DFT results

Formula, Symmetry, Case, Functional, Remark, Result, lab value
Ta2HS, P4/nmm, -, r2SCAN+rVV10, -, ΔH_f -0.5 eV atom⁻¹, -
NaPbNi2Te2, P63/mmc, -, DFT (r2SCAN), -, atomic volume 22 A^3/atom, -
YHf2N3, "P-3m1, #164", -, DFT (r2SCAN), -, B_0 240 GPa, -
ordered TiGa0.5Al0.5, "P4/mmm, #123", -, DFT (r2SCAN), -, theoretical density 5.09 g/cm3; energy relative to competing phases 8 meV per atom; energy of cohesion 4.44 eV atom⁻¹; N(E_F) 0.69 per eV per atom, -
TiSi2P4, "R3m, #160", -, DFT (r2SCAN), -, atomic volume 20 A^3/atom, -
Cs2Cu3Au3S4, P-1, -, r2SCAN+rVV10, -, theoretical density 6.04 g/cm3; energy relative to competing phases 23 meV per atom; energy of cohesion 3.70 eV atom⁻¹, -
Zn3(BO3)F3, "P6_3/m, #176", -, hybrid DFT (HSE06), -, calculated VBM–CBM gap 5.4 eV, -
GdFeIn12Se21, "P1, #1", -, r2SCAN+rVV10, -, total magnetic moment per atom 0.0 μ_B/atom, -
Rb3MnRh2Sn4O14, "P-1, #2", -, hybrid DFT (HSE06), -, calculated VBM–CBM gap 3.2 eV, -
K2Li3GaSe4, "Ibam, #72", -, hybrid DFT (HSE06), -, ΔH_f -1.3 eV atom⁻¹, -
boron arsenide, "P6_3mc, #186", -, r2SCAN+rVV10, -, shear modulus G 138 GPa; modulus of elasticity 314 GPa, "BAs (cubic, F-43m): Young's modulus = 388 GPa (single crystal); BAs (zinc blende, F-43m): shear modulus = 128 GPa (single crystal, from measured elastic constants)"
TlPSeS2, "Immm, #71", (121) face, r2SCAN+rVV10, -, surface energy per unit area 0.2 J m⁻², -
CdZnSi2N4, "Pc, #7", -, hybrid DFT (HSE06), -, ΔH_f -0.7 eV atom⁻¹, -
BaIn2SiS6, P31, "(11-20) surface, against: water", r2SCAN+rVV10, from the mean of two faces 0.3 eV apart, semilocal IP 6.10 eV; semilocal EA 3.35 eV, -
CuSc3O6, "Ibca, #73", -, DFT (r2SCAN), -, B_0 145 GPa, -
La7ThTa7SiO32, "P1, #1", -, r2SCANh, -, atomic volume 13 A^3/atom, -
KInO2, "R-3m, #166", -, r2SCANh, -, calculated VBM–CBM gap 3.7 eV, -
Al3TaW3N8, "P6_3/mmc, #194", (0001) face, DFT (r2SCAN), may be polar, surface energy per unit area 3.5 J m⁻², -
Dy4O5S, "P-3m1, #164", -, DFT (r2SCAN), -, shear modulus G 62 GPa; modulus of elasticity 163 GPa, -
CsSc2W6Si6N18, "Amm2, #38", -, DFT (r2SCAN), -, total magnetic moment per atom 0.0 μ_B/atom, -
Pb8Fe2O11, "P4/nnc, #126", -, DFT (r2SCAN), -, calculated VBM–CBM gap 1.9 eV, -
Ti2VCN2, I4/mmm, -, DFT (r2SCAN), -, theoretical density 5.51 g/cm3; energy relative to competing phases 31 meV per atom; energy of cohesion 6.67 eV atom⁻¹; N(E_F) 0.32 per eV per atom, -
R-niobium(V) oxide, "C2/m, #12", -, DFT (r2SCAN), -, area-averaged γ of the equilibrium crystal shape (ECS) 0.68 J m⁻²; surface area fraction of the dominant form on the equilibrium crystal shape 35 %; degree of flatness of the equilibrium particle shape 1.29; equilibrium crystal shape (ECS) elongation 1.29; sphericity of the equilibrium crystal shape 0.87; formation energy ΔE_f for a 5 nm crystallite -2.798 eV atom⁻¹, -
InAs2O6, P21/c, "neutral O vacancy, O-rich", hybrid DFT (HSE06), -, formation enthalpy 2.3 eV, -
Cs2SrTaO4F, "P4/nmm, #129", -, DFT (r2SCAN), -, ΔH_f -2.9 eV atom⁻¹, -
Pt2Ga3, "P-3m1, #164", (01-11) face, DFT (r2SCAN), -, surface energy per unit area 0.9 J m⁻², -
ThSiC2, "Cmce, #64", -, DFT (r2SCAN), -, theoretical density 8.31 g/cm3; energy of cohesion 6.67 eV atom⁻¹, -
Rh2Ge, "Fm-3m, #225", -, DFT (r2SCAN), -, theoretical density 9.98 g/cm3; energy of cohesion 5.33 eV atom⁻¹; N(E_F) 0.589 per eV per atom, Rh2Ge (Pnma): density = 11.2 g/cm³ (calculated from X-ray cell)
Dy2Pd2O7, "Fd-3m, #227", -, hybrid DFT (HSE06), 4f levels left out, calculated VBM–CBM gap 2.6 eV, -
La2OS, "R-3m, #166", -, DFT (r2SCAN), -, B_0 100 GPa, -
La3AgSnS7, "P6_3, #173", -, DFT (r2SCAN), -, theoretical density 5.00 g/cm3; energy relative to competing phases -17 meV per atom; energy of cohesion 4.97 eV atom⁻¹, "density = 5.158 g/cm³ (hexagonal, X-ray density)"
TiTa2O7, "P-1, #2", -, hybrid DFT (HSE06), -, energy relative to competing phases -7 meV per atom, -